Computed values

DFT (r2SCAN) predicts that Ca2ZnO3 (P-3m1, #164) has a calculated electronic band gap of 3.72 eV.

HSE12 gives Hg2CdSTe2 (I-4m2, #119) (on the lattice of Hg2ZnSTe2) a calculated electronic band gap of 0.94 eV.

DD-r²SCANH gives LaYGeN2O2 (P3m1) a calculated electronic band gap of 3.33 eV.

hybrid DFT (HSE06) predicts that monoclinic silver(I) carbonate (+1% uniaxial strain along [001]) has a calculated electronic band gap of 2.08 eV. As measured, unstrained Ag2CO3 (monoclinic, P21/m) has a band gap of 2.36 eV (powder, UV-vis diffuse reflectance).

HISS gives C18H12N6NiS4 (P-1, #2) a calculated electronic band gap of 2.40 eV.

DD-r²SCANH predicts that MgZrSi2O7 (C2, #5) has a calculated electronic band gap of 7.96 eV.

DFT (r2SCAN) predicts that Sc5Co4Sn (P4/mmm) (remark: doubtful: it relaxed to a cell whose proportions differ from the given one's by over 8%) has a calculated electronic band gap of 0.00 eV.

PBE0 predicts that Ag2InAsSe4 (I-4) (on the lattice of Ag2InAsTe4) has a calculated electronic band gap of 1.92 eV.